monoclinic Ta2W2Mo (C2/m, #12) by HSE -> lowest zone-center optical phonon frequency (negative if imaginary) 120.7 1/cm
monoclinic CsKIn2O2 (Cm, #8) by LDA -> bulk modulus B 28 GPa
trigonal Ga2AlN2As (P3m1, #156), P = 4 GPa by HSE -> electronic density of states near the Fermi level (within about 0.4 eV) 0.082 states/eV per atom
Ag2RhO2F (P-3m1) by optB88-vdW -> enthalpy of formation -0.8 eV per atom
monoclinic KTlS5 (Cm, #8) by MACE-MPA-0 (machine-learned potential) -> enthalpy of formation -0.4 eV per atom
SnSi7 (I-42m), at 4 GPa by GFN1-xTB (tight binding) -> average volume per atom 22 A^3/atom
stannite CZTSe, -2.4% [110] uniaxial strain by HISS -> computed band gap Eg 1.2 eV [experiment: unstrained Cu2ZnSnSe4 (I-4): band gap 1.0 eV (direct)]
Zr2ZnC (R-3m) by PET-MAD-S 1.6 (machine-learned potential) (remark: without LO-TO splitting) -> ω_max(Γ) 536 1/cm
ScTiAl4 (F-43m) by r²SCAN -> average volume per atom 17 A^3/atom
monoclinic CaZn3W4O16 (P2, #3) by PET-OMAD-S+D3(BJ) (machine-learned potential) -> average volume per atom 11 A^3/atom
tetragonal K2CdSnS4 (I-4, #82) by mBEEF -> electron band mass 0.45 m_e
delafossite YCuO2 (R-3m, #166), [11-20], [1-100] shear strain component = +4.5% by r²SCAN -> lowest zone-center optical phonon frequency (negative if imaginary) 122.2 1/cm
rhombohedral LaSeAt (R-3m, #166) by SCAN+rVV10 -> computed band gap Eg 2.5 eV
orthorhombic ruthenium monosilicide (Pnma, #62) by HSE (remark: without LO-TO splitting) -> ω_max(Γ) 443 1/cm
monoclinic V2NbC2 (C2/c, #15) by rev-vdW-DF2 -> computed band gap Eg 0.0 eV
monoclinic Cu3Al3Se4S2 (Cm, #8) by r²SCAN -> average volume per atom 21 A^3/atom
orthorhombic Ga2AlB2N5 (Imm2, #44), P = 6 GPa by r²SCAN+rVV10 -> average volume per atom 9 A^3/atom
beta-aluminium titanate (Cmcm, #63) by r²SCAN -> enthalpy of formation -3.3 eV per atom [experiment: formation enthalpy -2625.5 kJ/mol (298 K)]
Cd2Hg4Se3S3 (P1) by GGA-PBEsol -> GH 14.95 GPa, Young's modulus (Voigt–Reuss–Hill average) 41.16 GPa, maximum zone-centre vibrational frequency of the computational cell 275.1 1/cm, CdHg2S3–CdHg2Se3 mixing energy (Cmc21 endmembers as reference) -0.748 meV per atom, VRH Poisson's ratio 0.376, aggregate compressional wave velocity VP 3.278 km/s
monoclinic Cd3S2Se (C2/c, #15) by r²SCAN (remark: without LO-TO splitting) -> ω_max(Γ) 261 1/cm
monoclinic Cs2Rb2I3Br (Cm, #8) by GGA-PBEsol -> directionally averaged hole effective mass (harmonic mean) 1.097 m_e, GH 4.82 GPa, Young's modulus (Voigt–Reuss–Hill average) 12.57 GPa, maximum zone-centre vibrational frequency of the computational cell 82.33 1/cm, CsRbBr2–CsRbI2 mixing energy (P-6m2 endmembers as reference) 5.095 meV per atom, VRH Poisson's ratio 0.304
monoclinic TaWSe3S (Pm, #6) by LDA -> electronic density of states near the Fermi level (within about 0.2 eV) 0.512 states/eV per atom
cubic Ag3SeO4F (P-43m, #215) by HISS -> c44 8.97 GPa, VRH Poisson's ratio 0.451, aggregate compressional wave velocity VP 3.420 km/s, S-wave velocity of the polycrystalline material 1.025 km/s, Debye temperature from elastic constants 141.0 K
stannite Cu2CdSiTe4 (I-42m), +3% biaxial strain in the (110) plane by GGA-PBEsol -> average volume per atom 28 A^3/atom
orthorhombic ZnGaAsO (Pca21, #29) by SevenNet-l3i5 (machine-learned potential) -> average volume per atom 17 A^3/atom
MoAlO4 (Cmmm), on the lattice of MoInO4 by HSE -> net spin moment 0.2 Bohr magnetons per atom
T′-La2CuO4 (I4/mmm), +3% biaxial strain in the (110) plane by r²SCAN (remark: without LO-TO splitting) -> ω_max(Γ) 472 1/cm [experiment: unstrained La2CuO4 (Cmce): highest zone-centre phonon 684 cm⁻¹ (10 K, infrared reflectance with Kramers-Kronig analysis)]
monoclinic GeSiN2O (Cc, #9) by HSE -> computed min. direct gap 5.571 eV
rhombohedral Cd8S6SeTe (R3m, #160) by Stillinger-Weber (force field) -> GH 35.73 GPa, Young's modulus (Voigt–Reuss–Hill average) 89.04 GPa, c11 109.2 GPa, c12 35.03 GPa, c13 31.31 GPa, c33 112.0 GPa
tetragonal Ti2N2S (I4/mmm, #139) by r²SCAN+SOC -> average volume per atom 17 A^3/atom
orthorhombic CdSnAsSb (I212121, #24) by r²SCAN (remark: without LO-TO splitting) -> ω_max(Γ) 206 1/cm
trigonal NaLiZnSe2 (P3m1, #156) by DD-RSH-CAM -> computed band gap Eg 2.8 eV